Computed values

According to DFT (PBEsol), Ta3GeO8 (I-42m) (remark: doubtful: it includes the strain energy of another functional's geometry) has a formation energy of -2.36 eV/atom. According to DFT (PBE), ZrGeSiN4 (Pm) has a volume of 13.5 Å³/atom. At the DFT (PBEsol) level, cubic K3Sb (Fm-3m) shows a lowest optical phonon at the zone centre (negative if imaginary) of 61.96 cm⁻¹. According to PET-MAD-S 1.6 (machine-learned potential), ordered Na1.5Li1.5Bi (P3m1) has an elastic constant C44 of 9.03 GPa. At the DFT (PBE) level, rutile MoO2 (P42/mnm) (rutile-type starting structure) shows a largest spin moment on one atom of 1.810 μB. At the GFN1-xTB (tight binding) level, Al3P2As (I-4m2) (remark: without LO-TO splitting) shows a highest zone-center phonon frequency of 406 cm-1. At the vdW-DF2 level, Rh2CdSn (Fm-3m) (at 5 gigapascals) shows a density of states within about 0.2 eV of the Fermi level of 0.685 states/eV per atom and a mean Fermi velocity of 3.648 10⁵ m/s. According to PET-OMAD-S (machine-learned potential), ordered Ga0.5Al0.5Sb (Cm) ((001) in-plane biaxial strain of +1%) has a volume of 23.1 Å³/atom. According to DFT (PBEsol), AgCu3Co2Sn2 (R3m) has a volume of 14.0 Å³/atom. At the HSE06@PBE level, ordered In0.5Ga0.5S (R3m) (using the InGaSe2 cell parameters) shows a calculated band gap of 0.99 eV. According to PBEsol+D3(BJ), ordered GaTe0.5Se0.5 (P-6m2) (remark: doubtful: it includes the strain energy of another functional's geometry) has a formation energy of -0.36 eV/atom. At the PBE+U level, GdFe10Si2 (Immm) shows a lattice constant a of 4.733 Å, a lattice constant b of 8.332 Å and a lattice constant c of 8.386 Å. At the DFT (PBEsol) level, CsMn2P2 (I4/mmm) (AFM stacking of FM (001) layers) shows a lattice constant a of 3.751 Å, a lattice constant c of 14.48 Å, a density of 4.965 g/cm³ and a mean distance to the nearest neighbour of 2.511 Å. Experiment gives CsMn2P2 (I4/mmm) a = 4.095, c = 14.204 Å (298 K, X-ray powder diffraction). At the r2SCAN meta-GGA level, alpha-cristobalite GeO2 (P41212) shows a bulk modulus of 21 GPa. Experimentally, GeO2 (argutite, P42/mnm) has a bulk modulus of 258 GPa (isothermal). According to PBE0@PBE, a sheet of WMoS4 (on the lattice of WMoSe4) has a calculated band gap of 2.01 eV. At the DFT (PBEsol) level, Mn2PtGa (Pmmm) (+2% uniaxial strain along [010]) shows a lattice constant a of 2.733 Å, a lattice constant b of 3.830 Å, a lattice constant c of 5.209 Å, a density of 11.41 g/cm³, a mean distance to the nearest neighbour of 2.603 Å and a shortest distance from Mn to its first shell of neighbours of 2.601 Å. At the DFT-LDA level, NiCl2 (P-3m1) shows a largest spin moment on one atom of 1.389 μB. Measurements on NiCl2 (R-3m) find an ordered moment of 2.11 μB (for Ni). At the r2SCAN meta-GGA level, CaAl2HfO6 (P4/mmm) shows a mean electron effective mass of 0.60 m_e. According to PET-MAD-S 1.6+D3(BJ) (machine-learned potential), ordered Ga0.125Al0.875P (R3m) has a formation energy of -0.69 eV/atom. According to PET-OMat-S (machine-learned potential), WRhCo2 (P4/mmm) has a bulk modulus of 254 GPa. At the SCAN level, half-Heusler ThPtSn (remark: doubtful: it includes the strain energy of another functional's geometry) shows a formation energy of -1.30 eV/atom. At the DFT (PBEsol) level, MgHf2O5 (Cmcm) (at 5 gigapascals) (remark: doubtful) shows a hole mass (harmonic mean over directions) of 0.996 m_e. At the PET-OMat-S (machine-learned potential) level, La3Sc3Tl2C2 (P-4m2) ((001) in-plane biaxial strain of +1.5%) shows a volume of 24.3 Å³/atom. According to DFT (PBEsol), Hf2CoNi2Si4 (Imm2) has a density of states within about 0.2 eV of the Fermi level of 0.676 states/eV per atom. According to AM05, HfZr4TiN6 (Pm) (remark: doubtful: it includes the strain energy of another functional's geometry) has a formation energy of -2.03 eV/atom. At the DFT (PBE) level, Heusler FeCo2Ge (Fm-3m) (at 5 GPa) (remark: doubtful) shows a density of states within about 0.2 eV of the Fermi level of 0.792 states/eV per atom and a spin polarisation near the Fermi level of -52.06 %. At the RPBE level, a sheet of PbSe (using the SnSe cell parameters) shows an electron affinity of 3.43 eV. At the DFT (PBE) level, Fe2Pt3Ni3 (P4mm) shows a net magnetic moment of 1.14 μB/atom. According to DFT (PBE), a sheet of Bi2Sb4Se6Te3 has a mean electron effective mass of 0.10 m_e. At the PET-MAD-S 1.6 (machine-learned potential) level, ordered W0.75Mo0.25S2 (P-6m2) (remark: doubtful: it includes the strain energy of another functional's geometry) shows a formation energy of -0.94 eV/atom. According to LAK, corundum-type Mn2O3 has a net magnetic moment of 0.00 μB/atom. According to rev-vdW-DF2, tetragonal PbTiO3 (P4mm) has a volume of 12.8 Å³/atom. Measurements on PbTiO3 (P4mm) find a volume of 12.67 Å³/atom (158 K, diffraction).